| Crystal | Symmetry | System | Method | Remark | Result | observed |
|---|---|---|---|---|---|---|
| alpha-zirconium monosilicide | - | (0 1 0) facet, thickness t = 5.7 Å | DFT-PBEsol | - | mean NN distance 2.535 angstrom; film thickness (nucleus to nucleus) 3.921 angstrom; shortest interatomic distance d$_{min}$ 2.403 angstrom | - |
| body-centered cubic ruthenium | - | - | DFT (r2SCAN) | - | volume 13.9 Å3/atom | Ru (P63/mmc): volume 13.55 Å³/atom (diffraction) |
| Z phase (NbCrN) | - | point defect Mo$_{\mathrm{Cr}}$, substituted fraction x = 1/8 | DFT-PBE | - | substitutional energy 0.06 eV | - |
| zinc blende aluminum nitride | - | (1 1 0) facet, thickness t = 4.6 Å | DFT-PBE | doubtful: it includes the strain energy of another functional's geometry | surface energy 2.34 J/m^2 | - |
| SnSi$_{3}$ | R3, #146 | point defect As$_{\mathrm{Sn}}$ (site 3 of 3), substituted fraction x = 1/6 | r2SCAN+rVV10 | doubtful: it includes the strain energy of another functional's geometry | substitutional energy 0.20 eV | - |
| orthorhombic nickel germanide | - | - | DFT (LDA) | doubtful: it includes the strain energy of another functional's geometry | E$_{f}$ -0.32 eV atom⁻¹ | - |
| Mn$_{3}$Ge | P6$_{3}$/mmc, #194 | (0001) facet, thickness t = 8.3 Å | PET-OMat-S (machine-learned potential) | - | surface energy 1.57 J/m^2 | - |
| GaAl$_{3}$B$_{2}$AsP$_{5}$ | Cm, #8 | - | r2SCAN+rVV10 | - | hole eff. mass (directional harmonic avg.) 0.331 mₑ | - |
| TaIrTe$_{4}$ (tantalum iridium telluride) | - | point defect Nb$_{\mathrm{Ta}}$ in a sheet, 25% Nb doping | DFT-PBEsol | - | calculated electronic gap between occupied and empty levels 0.029 eV | - |
| AlInGaPSb$_{2}$ | C222$_{1}$, #20 | (1 1 0) facet, thickness t = 11.5 Å | DFT-PBEsol | - | mean NN distance 2.559 angstrom; film thickness (nucleus to nucleus) 10.00 angstrom; shortest interatomic distance d$_{min}$ 2.382 angstrom | - |
| VW$_{2}$N$_{3}$ | R32, #155 | - | RPBE | - | density of states within about 0.4 eV of the Fermi energy 0.508 states/eV per atom | - |
| TaN | P-62m | (10-11) surface, 9.7 Å film | DFT-PBE | doubtful: it includes the strain energy of another functional's geometry | surface energy 2.42 J/m^2 | - |